Relaxed structures from a DFT study of vanadium (V, which isn't a vacancy) on C's site in Si2CN4 (Aea2)

They can include metastable forms and reference structures, such as a clean host or a free molecule. Learned potentials proposed many of the starting structures, and made any amorphous part.

A periodic cell (C11N48Si24V, charge +1), relaxed in r2SCAN with forces of up to 0.15 eV/Å left:
84
Lattice="10.9346 0 0 5.4673 -6.963 -7.2743 5.4673 6.963 -7.2743" pbc="T T T"
C 16.36 0.034 -14.301
N 19.738 -0.957 -12.584
C 19.288 0.13 -12.148
N 13.818 -1.155 -11.856
C 13.713 0.046 -11.799
N 18.885 1.196 -11.81
N 13.623 1.25 -11.671
Si 7.688 -4.095 -9.735
Si 13.098 -4.114 -9.693
Si 15.876 -2.882 -9.677
Si 10.382 -2.762 -9.681
Si 16.975 2.731 -9.725
Si 11.45 2.883 -9.683
Si 8.699 4.182 -9.682
Si 14.269 4.178 -9.622
C 16.47 -0.09 -9.475
N 16.75 1.079 -9.54
N 16.212 -1.262 -9.362
N 10.655 -1.113 -9.444
C 10.908 0.069 -9.432
N 11.148 1.249 -9.37
N 17.099 -3.864 -8.946
N 11.611 -3.722 -8.925
N 14.367 -3.272 -8.922
N 8.882 -3.167 -8.921
N 7.523 3.153 -8.936
N 12.949 3.332 -8.935
N 15.713 3.573 -8.942
N 10.224 3.842 -8.942
Si 5.923 -4.268 -7.266
Si 14.207 -2.83 -7.263
Si 7.736 2.719 -7.27
Si 13.116 2.813 -7.299
Si 15.974 3.88 -7.28
Si 10.379 4.179 -7.263
Si 11.431 -4.104 -7.249
Si 8.661 -2.876 -7.237
N 13.437 1.169 -7.184
N 16.039 -5.8 -7.121
C 13.627 -0.019 -7.133
N 8.27 1.124 -7.091
N 5.637 5.49 -7.119
V 15.324 6.587 -7.114
N 11.08 -5.738 -7.03
N 13.805 -1.209 -7.043
C 8.216 -0.081 -7.034
N 10.732 5.804 -6.963
N 8.169 -1.285 -6.92
N 7.483 -3.941 -6.512
N 12.968 -3.783 -6.512
N 10.206 -3.151 -6.489
N 15.725 -3.164 -6.517
N 6.189 2.891 -6.496
N 11.631 3.232 -6.528
N 14.418 3.656 -6.545
N 8.875 3.778 -6.511
Si 14.282 4.213 -4.94
Si 7.671 -4.135 -4.796
Si 13.099 -4.07 -4.835
Si 4.933 -2.806 -4.847
Si 10.377 -2.725 -4.827
Si 5.999 2.766 -4.792
Si 11.501 2.916 -4.849
Si 8.718 4.175 -4.844
N 5.303 -1.184 -4.562
N 10.791 -1.101 -4.602
C 11.047 0.08 -4.609
N 11.319 1.256 -4.556
C 5.442 0.008 -4.485
N 5.583 1.2 -4.329
N 6.136 -3.784 -4.09
N 11.59 -3.741 -4.095
N 3.411 -3.166 -4.09
N 8.838 -3.014 -4.058
N 7.511 3.194 -4.081
N 12.981 3.463 -4.096
N 4.804 3.85 -4.105
N 10.227 3.787 -4.089
N 2.67 1.24 -2.423
C 2.742 0.04 -2.309
N 7.901 1.125 -2.268
N 2.825 -1.158 -2.173
C 8.342 0.05 -2.025
N 8.843 -1.05 -1.663

A periodic cell (C11N48Si24V, charge -1), relaxed in r2SCAN with forces of up to 0.26 eV/Å left:
84
Lattice="10.9346 0 0 5.4673 -6.963 -7.2743 5.4673 6.963 -7.2743" pbc="T T T"
V 20.665 -0.142 -14.351
C 16.395 0.025 -14.348
C 19.542 -0.025 -12.473
N 19.118 1.123 -12.03
N 19.236 -1.192 -11.949
N 13.889 -1.126 -11.873
C 13.742 0.071 -11.84
N 13.619 1.271 -11.733
Si 7.675 -4.142 -9.706
Si 13.114 -4.079 -9.707
Si 10.378 -2.778 -9.716
Si 15.886 -2.836 -9.697
Si 16.979 2.759 -9.712
Si 11.475 2.869 -9.701
Si 8.715 4.134 -9.707
Si 14.286 4.204 -9.62
C 10.939 0.045 -9.476
N 16.158 -1.204 -9.425
N 10.718 -1.141 -9.444
C 16.414 -0.03 -9.439
N 16.642 1.149 -9.368
N 11.181 1.227 -9.433
N 17.116 -3.757 -8.942
N 11.618 -3.719 -8.949
N 8.894 -3.187 -8.932
N 14.376 -3.226 -8.937
N 7.539 3.141 -8.936
N 12.972 3.318 -8.947
N 15.764 3.704 -8.931
N 10.24 3.806 -8.948
Si 5.921 -4.172 -7.27
Si 11.465 -4.105 -7.274
Si 8.7 -2.86 -7.254
Si 14.201 -2.815 -7.262
Si 7.72 2.762 -7.266
Si 13.129 2.827 -7.295
Si 10.403 4.165 -7.274
N 16.071 -5.648 -7.163
C 13.596 -0.013 -7.151
N 13.399 1.17 -7.215
Si 15.939 4.022 -7.227
N 11.077 -5.743 -7.095
N 13.773 -1.199 -7.05
N 8.267 -1.246 -6.964
C 8.252 -0.04 -7.035
N 8.249 1.167 -7.038
N 10.783 5.791 -7.022
N 5.43 5.603 -6.867
N 7.49 -3.861 -6.517
N 12.971 -3.766 -6.535
N 10.229 -3.177 -6.498
N 15.739 -3.047 -6.516
N 6.186 2.978 -6.517
N 11.625 3.199 -6.527
N 14.398 3.642 -6.521
N 8.888 3.806 -6.524
Si 13.197 -4.28 -4.878
Si 8.745 4.194 -4.856
Si 14.199 4.187 -4.88
Si 7.685 -4.098 -4.817
Si 4.914 -2.796 -4.829
Si 10.444 -2.82 -4.822
Si 6.011 2.801 -4.822
Si 11.482 2.836 -4.849
N 10.9 -1.207 -4.569
C 10.996 -0.003 -4.622
N 11.089 1.198 -4.617
C 5.475 0.002 -4.483
N 5.254 -1.182 -4.434
N 5.71 1.183 -4.446
N 11.636 -3.861 -4.118
N 6.16 -3.754 -4.099
N 3.407 -3.197 -4.099
N 8.878 -3.031 -4.057
N 7.519 3.245 -4.095
N 12.996 3.164 -4.107
N 4.784 3.775 -4.102
N 10.248 3.787 -4.101
N 7.914 1.172 -2.313
N 2.852 -1.207 -2.16
C 2.709 -0.01 -2.183
N 2.575 1.189 -2.159
C 8.289 0.065 -2.078
N 8.726 -1.046 -1.717

A periodic cell (C11N48Si24V, charge -1, atomic moments summing to 1.5 μB), relaxed in r2SCAN with forces of up to 0.26 eV/Å left:
84
Lattice="10.9346 0 0 5.4673 -6.963 -7.2743 5.4673 6.963 -7.2743" pbc="T T T"
C 16.394 0.028 -14.35
V 20.775 -0.118 -14.231
C 19.332 -0.019 -12.368
N 19.268 -1.229 -11.966
N 13.88 -1.121 -11.865
N 18.995 1.124 -11.935
C 13.735 0.076 -11.849
N 13.618 1.277 -11.755
Si 7.677 -4.138 -9.701
Si 13.131 -4.11 -9.71
Si 10.395 -2.792 -9.72
Si 15.883 -2.836 -9.699
Si 16.975 2.762 -9.71
Si 11.471 2.865 -9.71
Si 8.717 4.14 -9.707
Si 14.275 4.194 -9.627
N 10.712 -1.148 -9.475
C 10.932 0.039 -9.5
C 16.421 -0.034 -9.451
N 11.161 1.222 -9.458
N 16.136 -1.202 -9.424
N 16.688 1.136 -9.402
N 12.966 3.293 -8.955
N 10.238 3.802 -8.951
N 11.637 -3.723 -8.948
N 17.127 -3.732 -8.941
N 8.907 -3.189 -8.939
N 14.382 -3.238 -8.937
N 7.536 3.152 -8.941
N 15.742 3.665 -8.934
Si 5.94 -4.124 -7.259
Si 11.476 -4.108 -7.276
Si 8.726 -2.842 -7.262
Si 14.211 -2.81 -7.269
Si 7.724 2.762 -7.272
Si 13.113 2.816 -7.302
Si 10.394 4.17 -7.277
C 13.539 -0.027 -7.157
N 13.344 1.157 -7.196
Si 15.95 3.993 -7.235
N 11.085 -5.741 -7.082
N 16.146 -5.592 -7.087
N 13.697 -1.217 -7.079
C 8.311 -0.017 -7.06
N 8.325 1.189 -7.067
N 8.316 -1.222 -6.989
N 10.771 5.797 -7.028
N 5.494 5.541 -6.911
N 7.508 -3.808 -6.517
N 12.995 -3.789 -6.537
N 10.251 -3.165 -6.502
N 15.755 -2.975 -6.525
N 6.182 2.91 -6.524
N 11.619 3.212 -6.526
N 14.397 3.612 -6.527
N 8.878 3.82 -6.526
Si 13.167 -4.23 -4.872
Si 11.476 2.842 -4.851
Si 14.219 4.129 -4.892
Si 8.741 4.202 -4.857
Si 7.686 -4.088 -4.828
Si 4.917 -2.778 -4.834
Si 10.436 -2.804 -4.824
Si 6.025 2.781 -4.825
N 10.901 -1.196 -4.573
C 10.988 0.008 -4.62
N 11.077 1.21 -4.612
N 5.246 -1.177 -4.399
C 5.473 0.004 -4.438
N 5.707 1.184 -4.383
N 11.631 -3.837 -4.113
N 6.158 -3.746 -4.107
N 3.412 -3.208 -4.102
N 8.879 -3.036 -4.067
N 7.527 3.236 -4.098
N 12.995 3.167 -4.107
N 4.795 3.764 -4.109
N 10.25 3.801 -4.106
N 7.92 1.156 -2.299
N 2.856 -1.201 -2.178
C 2.711 -0.005 -2.194
N 2.579 1.194 -2.17
C 8.279 0.034 -2.085
N 8.678 -1.091 -1.768

A periodic cell (C11N48Si24V, charge -3), relaxed in r2SCAN with forces of up to 0.22 eV/Å left:
84
Lattice="10.9346 0 0 5.4673 -6.963 -7.2743 5.4673 6.963 -7.2743" pbc="T T T"
V 12.221 -0.061 -14.327
C 16.421 -0.032 -14.315
C 13.332 0.007 -12.462
N 19.316 -1.182 -11.854
N 13.778 -1.106 -11.91
C 19.159 0.015 -11.881
N 13.549 1.185 -11.896
N 18.989 1.21 -11.836
Si 7.655 -4.219 -9.672
Si 13.135 -4.15 -9.718
Si 10.398 -2.849 -9.714
Si 15.837 -2.797 -9.718
Si 11.434 2.81 -9.715
Si 16.929 2.821 -9.704
Si 14.184 4.114 -9.705
Si 8.695 4.291 -9.647
N 10.821 -1.223 -9.484
C 10.955 -0.024 -9.493
C 16.376 0.009 -9.474
N 16.648 1.18 -9.46
N 16.134 -1.166 -9.402
N 11.076 1.174 -9.422
N 17.077 -3.697 -8.967
N 8.886 -3.164 -8.97
N 7.489 3.199 -8.958
N 10.223 3.761 -8.952
N 11.619 -3.81 -8.946
N 14.332 -3.187 -8.946
N 12.943 3.184 -8.945
N 15.667 3.702 -8.947
Si 11.467 -4.171 -7.269
Si 5.977 -4.113 -7.286
Si 8.741 -2.815 -7.295
Si 14.182 -2.814 -7.275
Si 7.654 2.81 -7.292
Si 13.118 2.839 -7.27
Si 10.363 4.123 -7.286
Si 15.928 4.085 -7.264
N 8.543 -1.158 -7.055
N 13.705 -1.196 -7.055
C 8.338 0.026 -7.103
C 13.618 0.007 -7.065
N 8.177 1.216 -7.096
N 11.134 -5.802 -7.004
N 5.643 -5.7 -7.007
N 13.52 1.209 -7.017
N 5.749 5.519 -7.017
N 10.812 5.737 -7.013
N 12.976 -3.792 -6.515
N 7.477 -3.64 -6.527
N 10.245 -3.215 -6.526
N 15.693 -3.088 -6.527
N 6.101 2.92 -6.534
N 11.594 3.164 -6.524
N 8.855 3.782 -6.536
N 14.351 3.797 -6.534
Si 7.651 -4.207 -4.889
Si 10.368 -2.831 -4.85
Si 14.189 4.133 -4.851
Si 8.664 4.281 -4.872
Si 13.141 -4.119 -4.826
Si 4.911 -2.812 -4.838
Si 6.006 2.767 -4.832
Si 11.432 2.846 -4.834
N 5.354 -1.202 -4.583
N 10.764 -1.192 -4.628
C 10.907 0.008 -4.626
N 11.036 1.207 -4.587
C 5.503 -0.013 -4.505
N 5.69 1.171 -4.374
N 6.125 -3.79 -4.106
N 11.606 -3.778 -4.106
N 8.851 -3.16 -4.112
N 3.387 -3.119 -4.078
N 7.509 3.194 -4.105
N 12.956 3.187 -4.098
N 4.77 3.753 -4.116
N 10.206 3.825 -4.121
C 8.218 -0.013 -2.189
N 2.598 1.178 -2.169
N 8.053 1.182 -2.194
N 8.372 -1.208 -2.139
N 2.992 -1.096 -2.05
C 2.397 -0.002 -1.622

A periodic cell (C11N48Si24V, charge -2, atomic moments summing to 0.8 μB), relaxed in r2SCAN with forces of up to 0.28 eV/Å left:
84
Lattice="10.9346 0 0 5.4673 -6.963 -7.2743 5.4673 6.963 -7.2743" pbc="T T T"
C 16.362 0.021 -14.347
V 10.332 -0.09 -13.291
C 19.489 0.175 -12.367
N 19.827 -1.075 -12.002
N 13.878 -1.114 -11.814
C 13.701 0.082 -11.847
N 18.625 0.977 -11.811
N 13.555 1.278 -11.795
Si 7.675 -4.132 -9.699
Si 13.157 -4.148 -9.702
Si 10.42 -2.85 -9.714
Si 15.902 -2.866 -9.661
Si 11.421 2.836 -9.729
Si 16.894 2.76 -9.709
Si 8.675 4.104 -9.734
Si 14.173 4.12 -9.694
C 10.922 -0.016 -9.558
N 11.026 1.187 -9.608
N 10.831 -1.217 -9.459
N 16.361 -1.265 -9.395
C 16.465 -0.063 -9.434
N 16.56 1.134 -9.381
N 15.637 3.642 -8.963
N 17.091 -3.871 -8.908
N 11.642 -3.8 -8.945
N 8.909 -3.176 -8.939
N 14.364 -3.182 -8.942
N 7.463 3.176 -8.946
N 12.923 3.166 -8.95
N 10.188 3.764 -8.945
Si 11.471 -4.141 -7.268
Si 8.78 -2.759 -7.277
Si 14.178 -2.834 -7.261
Si 13.085 2.798 -7.271
Si 7.653 2.856 -7.268
Si 15.84 4.092 -7.294
Si 10.368 4.164 -7.281
Si 6.002 -4.141 -7.173
N 16.238 5.665 -7.187
N 8.454 -1.116 -7.066
C 13.504 -0.052 -7.073
C 8.317 0.079 -7.069
N 13.347 1.142 -7.064
N 10.806 5.781 -7.07
N 10.964 -5.74 -7.039
N 13.626 -1.249 -7.029
N 8.21 1.278 -7.011
N 15.727 -2.998 -6.556
N 5.669 -5.569 -6.451
N 12.998 -3.868 -6.532
N 7.548 -3.648 -6.519
N 10.292 -3.119 -6.52
N 6.125 3.061 -6.528
N 11.573 3.19 -6.518
N 14.332 3.663 -6.509
N 8.845 3.877 -6.519
Si 13.091 -4.334 -4.852
Si 7.649 -4.076 -4.87
Si 4.863 -2.811 -4.854
Si 14.267 4.224 -4.867
Si 10.415 -2.795 -4.827
Si 6.027 2.764 -4.847
Si 11.479 2.874 -4.828
Si 8.728 4.211 -4.83
N 10.808 -1.161 -4.568
C 10.985 0.033 -4.583
N 5.021 -1.156 -4.482
C 5.439 -0.026 -4.541
N 5.858 1.106 -4.533
N 11.168 1.226 -4.547
N 11.595 -3.806 -4.098
N 6.162 -3.657 -4.088
N 3.392 -3.323 -4.106
N 8.874 -3.114 -4.111
N 7.522 3.224 -4.095
N 12.969 3.316 -4.079
N 4.782 3.65 -4.075
N 10.232 3.796 -4.081
N 2.847 -1.212 -2.263
C 2.74 -0.01 -2.294
N 2.665 1.197 -2.306
C 8.207 -0.015 -2.196
N 8.09 1.187 -2.21
N 8.306 -1.215 -2.144

A periodic cell (C11N48Si24V, charge +2, atomic moments summing to 0.7 μB), relaxed in r2SCAN with forces of up to 0.20 eV/Å left:
84
Lattice="10.9346 0 0 5.4673 -6.963 -7.2743 5.4673 6.963 -7.2743" pbc="T T T"
C 16.368 0.034 -14.303
N 19.733 -0.952 -12.592
C 19.281 0.136 -12.15
N 13.817 -1.154 -11.844
C 13.713 0.047 -11.795
N 18.888 1.206 -11.825
N 13.623 1.252 -11.676
Si 7.695 -4.089 -9.739
Si 13.091 -4.109 -9.696
Si 15.873 -2.879 -9.681
Si 10.384 -2.758 -9.682
Si 16.977 2.727 -9.734
Si 11.444 2.876 -9.678
Si 8.7 4.189 -9.677
Si 14.259 4.175 -9.625
C 16.48 -0.094 -9.47
N 16.77 1.073 -9.54
N 10.651 -1.112 -9.446
C 10.912 0.067 -9.427
N 11.163 1.244 -9.357
N 16.215 -1.263 -9.347
N 17.102 -3.857 -8.946
N 11.609 -3.719 -8.925
N 14.368 -3.279 -8.923
N 8.883 -3.164 -8.921
N 7.506 3.178 -8.931
N 12.943 3.335 -8.934
N 15.702 3.553 -8.945
N 10.218 3.833 -8.939
Si 5.954 -4.236 -7.273
Si 11.423 -4.105 -7.25
Si 14.191 -2.829 -7.272
Si 7.748 2.72 -7.273
Si 13.102 2.812 -7.301
Si 15.96 3.814 -7.287
Si 10.378 4.182 -7.261
Si 8.671 -2.86 -7.24
N 13.461 1.176 -7.172
N 16.117 -5.82 -7.097
C 13.657 -0.012 -7.126
N 8.283 1.13 -7.113
N 5.549 5.483 -7.145
V 15.265 6.583 -7.109
N 11.093 -5.739 -7.03
N 13.847 -1.2 -7.042
C 8.221 -0.075 -7.044
N 10.743 5.803 -6.969
N 8.166 -1.277 -6.926
N 7.486 -3.927 -6.509
N 12.962 -3.774 -6.513
N 15.701 -3.217 -6.511
N 10.207 -3.143 -6.489
N 6.199 2.894 -6.492
N 11.626 3.228 -6.526
N 14.414 3.662 -6.545
N 8.871 3.788 -6.509
Si 14.283 4.213 -4.931
Si 7.673 -4.135 -4.79
Si 13.088 -4.054 -4.835
Si 4.927 -2.818 -4.834
Si 10.37 -2.718 -4.827
Si 6.002 2.758 -4.784
Si 11.497 2.91 -4.848
Si 8.72 4.178 -4.841
N 5.304 -1.194 -4.61
N 10.786 -1.101 -4.589
C 11.048 0.079 -4.601
C 5.442 -0.002 -4.513
N 11.33 1.253 -4.548
N 5.582 1.187 -4.342
N 6.132 -3.791 -4.087
N 11.581 -3.74 -4.098
N 3.404 -3.163 -4.085
N 8.83 -3.008 -4.057
N 7.514 3.189 -4.084
N 12.981 3.465 -4.099
N 4.808 3.85 -4.109
N 10.228 3.787 -4.088
N 2.661 1.246 -2.42
C 2.75 0.048 -2.308
N 7.893 1.126 -2.256
N 2.855 -1.148 -2.165
C 8.329 0.05 -2.019
N 8.834 -1.049 -1.648

A periodic cell (C11N48Si24V, charge -5), relaxed in r2SCAN with forces of up to 0.22 eV/Å left:
84
Lattice="10.9346 0 0 5.4673 -6.963 -7.2743 5.4673 6.963 -7.2743" pbc="T T T"
V 12.16 -0.063 -14.36
C 16.431 -0.059 -14.308
C 13.271 -0.006 -12.507
N 13.743 -1.107 -11.969
C 19.107 -0.003 -11.863
N 13.442 1.156 -11.908
N 19.24 -1.205 -11.804
N 18.962 1.198 -11.85
Si 13.261 -4.28 -9.783
Si 14.208 4.256 -9.767
Si 7.642 -4.234 -9.662
Si 10.444 -2.897 -9.702
Si 15.816 -2.775 -9.723
Si 11.46 2.83 -9.709
Si 16.905 2.848 -9.718
N 16.707 1.176 -9.552
Si 8.686 4.272 -9.642
N 10.85 -1.245 -9.47
C 11.017 -0.045 -9.486
C 16.37 0.023 -9.483
N 11.172 1.154 -9.434
N 16.069 -1.133 -9.339
N 11.665 -3.905 -8.971
N 17.082 -3.645 -8.961
N 8.911 -3.198 -8.97
N 14.32 -3.165 -8.942
N 7.466 3.209 -8.948
N 12.93 3.314 -8.941
N 10.2 3.717 -8.939
N 15.636 3.665 -8.928
Si 11.473 -4.185 -7.274
Si 5.965 -4.093 -7.293
Si 8.759 -2.831 -7.297
Si 14.169 -2.804 -7.284
Si 7.627 2.811 -7.285
Si 13.087 2.86 -7.284
Si 10.367 4.076 -7.263
Si 15.88 4.08 -7.266
N 8.501 -1.168 -7.124
C 8.3 0.015 -7.126
C 13.622 0.02 -7.102
N 8.113 1.202 -7.099
N 13.559 1.224 -7.148
N 11.133 -5.825 -6.964
N 5.607 -5.677 -7.027
N 13.7 -1.183 -7.02
N 5.679 5.528 -7.001
N 10.819 5.707 -7.03
N 12.98 -3.798 -6.513
N 7.476 -3.646 -6.535
N 10.265 -3.189 -6.527
N 15.685 -3.068 -6.524
N 6.072 2.933 -6.536
N 11.562 3.086 -6.492
N 8.841 3.769 -6.539
N 14.313 3.793 -6.506
Si 7.635 -4.219 -4.891
Si 8.656 4.283 -4.873
Si 13.115 -4.109 -4.823
Si 4.9 -2.806 -4.835
Si 10.337 -2.716 -4.816
Si 11.327 2.679 -4.761
Si 5.99 2.793 -4.831
Si 14.131 4.098 -4.821
N 5.33 -1.191 -4.58
N 10.604 -1.123 -4.514
C 5.482 -0.001 -4.508
N 5.653 1.186 -4.397
N 10.823 1.181 -4.362
N 6.106 -3.786 -4.107
N 11.6 -3.729 -4.109
N 8.843 -3.264 -4.128
N 3.385 -3.137 -4.07
N 12.918 3.115 -4.088
N 7.464 3.255 -4.122
N 4.738 3.751 -4.107
N 10.21 3.909 -4.134
C 10.257 0.043 -4.014
C 9.023 0.064 -2.898
N 8.532 1.242 -2.603
N 8.582 -1.068 -2.385
N 3.01 -1.093 -2.103
N 2.58 1.18 -2.052
C 2.37 -0.046 -1.618

A periodic cell (C11N48Si24V, charge -4, atomic moments summing to 0.8 μB), relaxed in r2SCAN with forces of up to 0.25 eV/Å left:
84
Lattice="10.9346 0 0 5.4673 -6.963 -7.2743 5.4673 6.963 -7.2743" pbc="T T T"
V 12.162 -0.032 -14.281
C 16.42 -0.036 -14.324
C 13.382 0.026 -12.515
N 19.309 -1.189 -11.862
N 13.808 -1.08 -11.89
C 19.157 0.009 -11.887
N 13.586 1.202 -11.899
N 18.987 1.204 -11.835
Si 7.656 -4.235 -9.66
Si 13.14 -4.146 -9.724
Si 10.4 -2.85 -9.72
Si 15.839 -2.793 -9.722
Si 11.435 2.816 -9.729
Si 16.931 2.823 -9.706
Si 14.188 4.111 -9.707
Si 8.689 4.321 -9.639
N 10.83 -1.223 -9.5
C 10.966 -0.024 -9.514
C 16.372 0.012 -9.481
N 16.667 1.176 -9.476
N 16.107 -1.157 -9.398
N 11.088 1.173 -9.445
N 17.085 -3.667 -8.965
N 8.89 -3.151 -8.974
N 7.488 3.202 -8.963
N 10.22 3.751 -8.958
N 11.624 -3.808 -8.947
N 14.337 -3.191 -8.945
N 12.938 3.192 -8.947
N 15.66 3.681 -8.945
Si 11.474 -4.178 -7.27
Si 5.97 -4.086 -7.278
Si 8.751 -2.805 -7.299
Si 14.18 -2.808 -7.278
Si 7.651 2.819 -7.295
Si 13.103 2.838 -7.273
Si 10.35 4.125 -7.294
Si 15.932 4.073 -7.256
N 13.637 -1.205 -7.081
N 8.6 -1.14 -7.06
C 8.379 0.04 -7.12
C 13.57 -0.002 -7.088
N 8.21 1.228 -7.125
N 11.153 -5.809 -7.013
N 5.577 -5.634 -6.963
N 13.484 1.2 -7.038
N 5.711 5.49 -6.979
N 10.832 5.73 -7.025
N 12.985 -3.8 -6.515
N 7.475 -3.593 -6.528
N 10.253 -3.221 -6.528
N 15.696 -3.014 -6.532
N 6.095 2.867 -6.538
N 11.583 3.165 -6.523
N 8.851 3.786 -6.533
N 14.345 3.763 -6.532
Si 7.658 -4.209 -4.903
Si 10.369 -2.833 -4.852
Si 14.19 4.122 -4.857
Si 8.664 4.312 -4.872
Si 13.148 -4.119 -4.824
Si 4.91 -2.794 -4.838
Si 6.012 2.767 -4.835
Si 11.435 2.849 -4.831
N 5.351 -1.188 -4.55
N 10.776 -1.194 -4.637
C 10.914 0.006 -4.631
N 11.038 1.206 -4.596
C 5.502 -0.001 -4.468
N 5.694 1.182 -4.33
N 6.128 -3.774 -4.114
N 11.609 -3.778 -4.11
N 3.388 -3.114 -4.077
N 8.851 -3.143 -4.116
N 7.512 3.204 -4.108
N 12.958 3.183 -4.095
N 4.772 3.749 -4.119
N 10.207 3.825 -4.122
C 8.224 -0.011 -2.193
N 8.057 1.183 -2.204
N 8.376 -1.206 -2.142
N 2.592 1.176 -2.139
N 2.992 -1.085 -2.022
C 2.421 0.01 -1.511

A periodic cell (C11N48Si24V, charge +2, atomic moments summing to 0.6 μB), relaxed in r2SCAN with forces of up to 0.14 eV/Å left:
84
Lattice="10.9346 0 0 5.4673 -6.963 -7.2743 5.4673 6.963 -7.2743" pbc="T T T"
C 16.34 0.077 -14.28
N 13.484 -1.051 -12.419
N 19.386 -1.094 -12.001
C 13.546 0.116 -11.964
C 19.193 0.097 -11.947
N 19.023 1.29 -11.848
N 13.571 1.257 -11.63
Si 7.647 -4.124 -9.781
Si 13.121 -4.117 -9.69
Si 10.368 -2.811 -9.704
Si 15.874 -2.844 -9.678
Si 11.391 2.837 -9.659
Si 16.895 2.751 -9.742
Si 8.64 4.178 -9.643
Si 14.163 4.177 -9.644
N 10.645 -1.159 -9.474
C 16.488 -0.087 -9.458
N 16.577 1.111 -9.537
C 10.807 0.037 -9.435
N 16.413 -1.288 -9.328
N 10.96 1.234 -9.348
N 17.065 -3.946 -8.957
N 7.463 3.126 -8.952
N 10.19 3.894 -8.957
N 11.612 -3.733 -8.94
N 8.863 -3.254 -8.937
N 14.351 -3.156 -8.947
N 12.917 3.196 -8.94
N 15.655 3.646 -8.945
Si 6.069 -4.306 -7.265
Si 11.465 -4.07 -7.258
Si 8.716 -2.847 -7.267
Si 14.249 -2.827 -7.264
Si 7.652 2.704 -7.288
Si 13.047 2.79 -7.271
Si 15.836 3.883 -7.276
Si 10.331 4.229 -7.279
N 6.428 -6.087 -7.115
V 7.139 6.253 -7.072
N 11.144 -5.716 -6.99
N 8.233 -1.253 -7.043
N 14.106 -1.157 -6.978
C 8.215 -0.051 -7.05
C 13.723 -0.008 -7.014
N 13.353 1.145 -7.001
N 8.213 1.157 -7
N 5.696 5.426 -7.031
N 10.543 5.873 -6.958
N 8.761 3.849 -6.58
N 7.532 -3.839 -6.468
N 12.963 -3.683 -6.509
N 15.708 -3.436 -6.502
N 10.231 -3.124 -6.508
N 6.106 2.917 -6.511
N 11.541 3.254 -6.538
N 14.314 3.731 -6.531
Si 4.921 -2.852 -4.86
Si 11.377 2.93 -4.862
Si 8.631 4.211 -4.896
Si 14.175 4.211 -4.882
Si 7.66 -4.057 -4.762
Si 13.112 -4.062 -4.839
Si 10.381 -2.717 -4.835
N 5.417 -1.24 -4.794
Si 5.955 2.743 -4.79
N 10.782 -1.09 -4.606
C 5.54 -0.055 -4.618
C 10.884 0.114 -4.606
N 10.996 1.316 -4.54
N 5.678 1.128 -4.393
N 6.111 -3.809 -4.066
N 11.584 -3.73 -4.104
N 8.853 -3.055 -4.071
N 3.366 -3.028 -4.068
N 7.46 3.266 -4.088
N 12.893 3.329 -4.122
N 4.726 3.758 -4.106
N 10.155 3.941 -4.123
N 2.66 1.155 -2.557
C 2.647 0.027 -2.19
N 8.037 1.216 -2.203
C 8.231 0.028 -2.128
N 8.437 -1.158 -1.992
N 2.597 -1.142 -1.713

A periodic cell (C11N48Si24V, atomic moments summing to 0.8 μB), relaxed in r2SCAN with forces of up to 0.15 eV/Å left:
84
Lattice="10.9346 0 0 5.4673 -6.963 -7.2743 5.4673 6.963 -7.2743" pbc="T T T"
C 16.374 0.028 -14.319
V 10.631 -0.22 -13.247
N 19.826 -1.008 -12.178
C 19.219 0.062 -11.998
N 13.861 -1.173 -11.819
C 13.696 0.023 -11.845
N 18.74 1.139 -11.826
N 13.527 1.217 -11.791
Si 13.16 -4.162 -9.706
Si 7.693 -4.109 -9.725
Si 15.898 -2.864 -9.694
Si 10.434 -2.826 -9.719
Si 16.936 2.784 -9.735
Si 11.44 2.853 -9.727
Si 14.204 4.127 -9.705
Si 8.704 4.154 -9.722
N 10.809 -1.183 -9.526
C 16.476 -0.057 -9.511
C 10.921 0.019 -9.524
N 16.653 1.133 -9.546
N 11.02 1.221 -9.503
N 16.324 -1.251 -9.431
N 11.644 -3.78 -8.956
N 8.912 -3.151 -8.962
N 14.372 -3.186 -8.96
N 7.503 3.174 -8.965
N 12.952 3.182 -8.975
N 15.68 3.645 -8.971
N 10.226 3.821 -8.965
N 17.103 -3.858 -8.947
Si 11.466 -4.128 -7.281
Si 8.738 -2.811 -7.282
Si 14.204 -2.803 -7.292
Si 7.708 2.781 -7.295
Si 13.119 2.809 -7.306
Si 15.938 3.998 -7.307
Si 10.389 4.173 -7.287
Si 5.977 -4.167 -7.236
C 8.293 0.001 -7.079
C 13.579 -0.019 -7.082
N 8.295 1.206 -7.101
N 13.466 1.179 -7.065
N 5.601 5.529 -7.055
N 11.027 -5.736 -7.009
N 8.307 -1.203 -7.002
N 13.67 -1.221 -7.042
N 10.792 5.791 -7.01
N 5.464 -5.641 -6.633
N 15.743 -3.028 -6.569
N 14.38 3.717 -6.561
N 7.538 -3.799 -6.547
N 13.006 -3.825 -6.546
N 10.272 -3.121 -6.542
N 6.161 2.929 -6.548
N 11.617 3.205 -6.545
N 8.87 3.824 -6.536
Si 7.668 -4.13 -4.867
Si 13.09 -4.121 -4.867
Si 4.917 -2.808 -4.874
Si 10.385 -2.753 -4.861
Si 11.507 2.878 -4.862
Si 8.74 4.16 -4.853
Si 14.291 4.161 -4.919
Si 6.042 2.742 -4.846
N 10.724 -1.116 -4.603
C 11.014 0.055 -4.611
N 11.318 1.223 -4.566
N 5.167 -1.186 -4.497
C 5.441 -0.016 -4.492
N 5.703 1.157 -4.403
N 6.155 -3.744 -4.12
N 11.604 -3.729 -4.119
N 3.421 -3.255 -4.114
N 8.873 -3.136 -4.122
N 7.539 3.174 -4.108
N 12.99 3.392 -4.103
N 4.826 3.759 -4.127
N 10.25 3.772 -4.106
N 2.695 1.231 -2.363
N 2.839 -1.178 -2.262
C 2.756 0.025 -2.323
C 8.247 -0.015 -2.166
N 8.063 1.178 -2.166
N 8.424 -1.206 -2.105
